[DFT-PBEsol] Sc5SnBi4 in I4/m: N(E) within ~0.4 eV of EF = 0.351 states/eV per atom
[DFT-r2SCAN] A15 Ti3Pt, Zn(Ti), 1 in 24: energy of substitution = 0.4 eV
[rev-vdW-DF2] TiRu4Al3 in I4/mmm, V(Al)^0 (site 2 of 2), 32-atom cell: N(E) within ~0.4 eV of EF = 0.780 states/eV per atom
[MS-PBEl] LiSr2AgO4 in P4/mmm, O(i)^0, 32-atom cell, from the pure elements (remark: doubtful: it includes the strain energy of another functional's geometry): defect formation enthalpy ΔHf = 1.0 eV
[DFT-PBEsol] CoNiCu2 in R-3m, (11-20) face, 6.2 Å film: N(E) within ~0.2 eV of EF = 0.969 states/eV per atom, degree of spin polarisation around EF = -58.74 %, maximum site-projected spin moment = 1.842 Bohr magnetons
[TM] PrAlGe in I41md: calculated bandgap = 0.0 eV
[DFT-r2SCAN] Sr3CaGe2O8 in Amm2: calculated bandgap = 3.5 eV
[DFT-HSE06] Ag3Ga2AlSe6 in I-4, Hg(Ga) (site 2 of 3), 1 in 4 (remark: doubtful): total spin moment per cell = 0.250 Bohr magnetons, maximum site-projected spin moment = 0.031 Bohr magnetons
[PBEsol+SOC] Ga3FeN4 in P-43m (remark: not the ground state; doubtful: it includes the strain energy of another functional's geometry): alloy formation enthalpy from the F-43m parent compounds GaN and FeN = 212.1 meV per atom
[r2SCAN+D3(BJ)] Nb2W2O11 in R-3m, atomically thin sheet, 1 layer: ionization potential (IP) = 9.3 eV
[PET-OMat-S (machine-learned potential)] HfNbN2 in P-6m2, Bi substituting for Nb (site 1 of 2), 1 in 12: energy of substitution = 5.8 eV
[PET-OMat-S (machine-learned potential)] NiAs-type PtSn: V/N = 21 Å3/atom; vs measured: volume 19.91 Å³/atom (diffraction)
[DFT-PBEsol] MgMnPt2 in P4/mmm, Mo(Mn), 1 in 8 (remark: not the ground state): N(E) within ~0.4 eV of EF = 0.463 states/eV per atom, degree of spin polarisation around EF = 4.30 %, total spin moment per cell = 32.16 Bohr magnetons, maximum site-projected spin moment = 3.959 Bohr magnetons
[DFT (LDA)] TaPt2Se2S3Te in Cm: N(E) within ~0.4 eV of EF = 0.306 states/eV per atom
[DFT-HSE06] CaBi2O6 in P-31m, (11-20) face, 11.1 Å film: calculated minimum direct energy gap = 2.373 eV
[r2SCANh] Cd6S5Se in R3: calculated maximum bandgap in the neighbourhood of the Fermi energy = 2.094 eV, calculated E_LUMO − E_HOMO = 2.094 eV